Computed values

r2SCAN meta-GGA run on In2GeSe (I-42d, No. 122) finished: bulk elastic modulus = 48 GPa
r2SCAN meta-GGA run on CsLi2(OH)3 (Cmcm, No. 63) finished: bulk elastic modulus = 26 GPa
r2SCAN meta-GGA run on Dy4CoCd (F-43m, No. 216) finished: shear modulus G = 27 GPa, elastic modulus (E) = 70 GPa
HSE06, with r2SCAN's spin-orbit correction run on TeBrCl (P2_1/c, No. 14), light: 520, lifetime: 1, gap: HSE06, bands: semilocal finished: theoretical band-gap energy (E_g) in the PV cell = 1.64 eV
r2SCAN meta-GGA run on ω-Zr (P6/mmm), (11-20) surface finished: surface energy σ = 1.85 J/m^2; vs lab value: Zr (α (hcp), P63/mmc): mean surface energy 1.9 J/m²
r2SCAN meta-GGA run on MgNi2P (Pnma, No. 62) finished: ΔE_f = -0.58 eV/atom
r2SCAN+rVV10 run on diphosphorus tetrachloride(10-3) surface (P2_1/c, No. 14) finished: surface energy σ = 0.11 J/m^2
r2SCAN meta-GGA run on LaCu3Ni4O12(110) surface (Im-3, No. 204) finished: surface energy σ = 1.31 J/m^2
r2SCAN+U run on MgFeCr4O8 (F-43m, No. 216) finished: shear modulus G = 72 GPa, elastic modulus (E) = 192 GPa
r2SCAN meta-GGA run on Mn2Pt5Ga (Cmmm) finished: maximum magnetic moment on an individual atom = 4.11 Bohr magnetons, saturation magnetisation μ_0M_s = 0.91 T, magnitude of the spin polarization at the Fermi level = 34 %, energy gain of the FM state over the most stable alternative spin configuration = 8.3 meV per magnetic atom
rev-vdW-DF2 run on bismuth telluride (C2/m, No. 12) finished: ρ_calc = 7.80 g/cm³, signed distance to the hull of all other phases (positive above) = 62 meV per atom, Fermi-level density of states = 0.03 per eV per atom; vs lab value: Bi2Te3 (R-3m): density 7.73 g/cm³ (298 K)
diffusion Monte Carlo on cohesion (with LDA's fixed nodes) run on SrCa4(PO4)3F (P2_1/m, No. 11) finished: atomisation energy per atom calculated with diffusion QMC = 5.83 eV/atom
r2SCAN+rVV10 run on chlorotrifluorosilane(111) surface (Cmc2_1, No. 36) finished: surface energy σ = 0.10 J/m^2
r2SCAN+rVV10 run on KCdAs(001) surface (P4/nmm, No. 129) finished: surface energy σ = 0.24 J/m^2
r2SCAN+rVV10 run on LiCd2InTe4 (I-42m, No. 121) finished: shear modulus G = 13 GPa, elastic modulus (E) = 34 GPa
RPBE run on Al4SiC4 (Pnma), compare: mixture finished: RPBE equilibrium volume = 11.57 Å³ per atom, RPBE formation energy = -0.055 eV/atom; vs lab value: Al4SiC4 (P63mc): volume 11.20 Å³/atom (298 K, diffraction)
r2SCAN meta-GGA run on baghdadite (Ca3ZrSi2O9), (10-1) surface plane finished: surface energy σ = 1.12 J/m^2
r2SCAN+rVV10 run on CdZnMnTe3 (Imm2) finished: net magnetic moment μ = 0.00 μB/atom
r2SCAN+DMFT at 600 K, paramagnetic run on CaV3O5 (P21/m) finished: maximum root-mean-square z component of the instantaneous local moment in DMFT = 2.97 Bohr magnetons, max. long-lived local moment m_z (DMFT, PM phase) = 2.88 Bohr magnetons
r2SCAN meta-GGA run on SNGS (P321, No. 150) finished: ρ_calc = 4.63 g/cm³, signed distance to the hull of all other phases (positive above) = -15 meV per atom, atomization energy per atom = 5.91 eV/atom; vs lab value: density 4.65 g/cm³ (langasite type, single crystal, 298 K)
r2SCAN+rVV10 run on C12H7O3F(101) surface (P-1, No. 2) finished: surface energy σ = 0.17 J/m^2
HSE06 hybrid DFT run on Zn2SnS4 (I-42m, No. 121) finished: theoretical minimum vertical gap between the valence and conduction bands = 2.80 eV
r2SCAN meta-GGA run on TaTc(210) surface (Pm-3m, No. 221) finished: surface energy σ = 3.50 J/m^2
HSE06 hybrid DFT run on half-Heusler TiPdGe finished: theoretical band gap = 0.97 eV
r2SCAN meta-GGA run on Nd3Cu3Bi4(111) surface (I-43d, No. 220) finished: surface energy σ = 1.01 J/m^2
PET-OMat, by classical dynamics at 300 K run on CaNbF6 (R-3m, No. 166), temperature: 800 finished: linear expansion coefficient α at 300 K from uMLIP molecular dynamics = -5.2 10⁻⁶/K
r2SCAN meta-GGA run on cubic perovskite CaNiH3 finished: ΔE for H2 release = 1.14 eV per molecule, first-stage gravimetric H2 release capacity = 0.99 %
r2SCAN+rVV10 run on AgIn3P2Se2 (P-4m2), (001) surface (remark: may be polar) finished: surface energy σ = 1.00 J/m^2
spin-polarised G0W0@HSE06 (with r2SCAN+U's spin-orbit coupling added) run on Ni2Mn3O8 (C2/m, No. 12), start: HSE06 finished: QP band gap E_g (G0W0/HSE06, with SOC) = 3.16 eV, splitting between majority- and minority-spin CBMs (HSE06-based G0W0, SOC included) = 0.09 eV, offset of the lowest unoccupied d level above the conduction band edge from HSE06-based G₀W₀ including spin-orbit coupling = 0.00 eV
r2SCAN meta-GGA run on VCo (Pm-3m, No. 221) finished: volume = 12.0 Å³ per atom
r2SCAN+rVV10 run on niobium tetratelluride(110) surface (P4/mcc, No. 124) finished: surface energy σ = 0.32 J/m^2
ab initio molecular dynamics (r2SCAN, at a learned potential's melting point) run on ZrMoN (P4/nmm, No. 129), temperature: melting, phases: both (remark: with its light atoms made heavier) finished: mean self-diffusion coefficient D of the liquid at the calculated melting temperature from ab initio molecular dynamics = 3.1 10⁻⁵ cm²/s